According to r2SCAN0, Au2Er (I4/mmm) has an enthalpy of formation of -0.96 eV atom⁻¹.

At the r2SCAN+rVV10 level, NpSc2K3Se6 (C2/m) shows an enthalpy of formation of -1.85 eV atom⁻¹.

At the r²SCAN level, Sm2CF2 (P-3m1) shows an enthalpy of formation of -2.62 eV atom⁻¹.

At the r²SCAN level, BiCu2NpO2S2 (P4mm) shows an enthalpy of formation of -1.41 eV atom⁻¹.

At the r2SCAN0 level, α′-V2NaO5 shows an enthalpy of formation of -2.60 eV atom⁻¹.

According to r²SCAN, WLaSr2N4 (Pmn21) has an enthalpy of formation of -1.15 eV atom⁻¹.

According to r²SCAN, BiSm3O3 (C2/m) has an enthalpy of formation of -2.98 eV atom⁻¹.

According to r2SCAN0, titanium(III) oxychloride (TiOCl) (Pmmn) has an enthalpy of formation of -2.85 eV atom⁻¹. Experiment gives TiOCl (Pmmn) a formation enthalpy of -180 kcal/mol (298 K).

According to r2SCAN0, Au2Ti (I4/mmm) has an enthalpy of formation of -0.50 eV atom⁻¹.

According to r²SCAN, NbTiZr (I212121) has an enthalpy of formation of 0.10 eV atom⁻¹.

At the r²SCAN level, Zn3La3Ca2 (Immm) shows an enthalpy of formation of -0.20 eV atom⁻¹.

According to r²SCAN, Zn3IrLa4 (P4/mmm) has an enthalpy of formation of -0.42 eV atom⁻¹.

According to r²SCAN, NbBa2O4 (P21/c) has an enthalpy of formation of -2.94 eV atom⁻¹.

According to r²SCAN, Ru2Sm5 (C2/c) has an enthalpy of formation of -0.28 eV atom⁻¹.

According to r²SCAN, MnAl3 (Pnma) has an enthalpy of formation of -0.13 eV atom⁻¹. When MnAl3 (phase not stated) is measured, the formation enthalpy is -15.3 kcal/mol (298 K).

At the r2SCAN+U level, Ba2CoSbO6 (C2/m) shows an enthalpy of formation of -2.27 eV atom⁻¹.

At the r2SCAN+U level, RhMnSbO6 (C2/c) shows an enthalpy of formation of -1.44 eV atom⁻¹.

At the r2SCAN+D3 level, Mo3Ni2O8 (P63mc) (remark: D3 may have made this false) shows an enthalpy of formation of -1.82 eV atom⁻¹.

At the r2SCAN0 level, B2 TiCo (Pm-3m) shows an enthalpy of formation of -0.49 eV atom⁻¹. In the lab, it shows a formation enthalpy of -82.6 kJ/mol (298 K, direct synthesis calorimetry).

According to r²SCAN, SnPaLi2Se4 (P2/m) has an enthalpy of formation of -1.25 eV atom⁻¹.

At the r²SCAN level, OsSm3 (Pnma) shows an enthalpy of formation of -0.18 eV atom⁻¹.

At the r2SCAN0 level, α-titanium silicon carbide shows an enthalpy of formation of -0.96 eV atom⁻¹.

At the r²SCAN level, KTeF6 (R-3m) shows an enthalpy of formation of -2.38 eV atom⁻¹.

At the r²SCAN level, FeAl2Si2 (C2/m) shows an enthalpy of formation of -0.13 eV atom⁻¹.

According to r2SCAN+rVV10, C26H22Cl2IrN6 (P-1) has an enthalpy of formation of -0.02 eV atom⁻¹.

At the r²SCAN level, Sm2OS2 (P21/c) shows an enthalpy of formation of -2.92 eV atom⁻¹.

According to r²SCAN, Hf2BiBa3O9 (P-3m1) has an enthalpy of formation of -3.05 eV atom⁻¹.

At the r²SCAN level, NiSrN (P4/mmm) shows an enthalpy of formation of -0.65 eV atom⁻¹.

According to r²SCAN, La6Al2C (Fm-3m) has an enthalpy of formation of -0.28 eV atom⁻¹.

According to r²SCAN, FeCoSi (P-3m1) has an enthalpy of formation of -0.35 eV atom⁻¹.

At the r²SCAN level, Sr6ON2F3 (C2/m) shows an enthalpy of formation of -2.34 eV atom⁻¹.

According to r²SCAN, Ba4GeO (C2/c) has an enthalpy of formation of -1.20 eV atom⁻¹.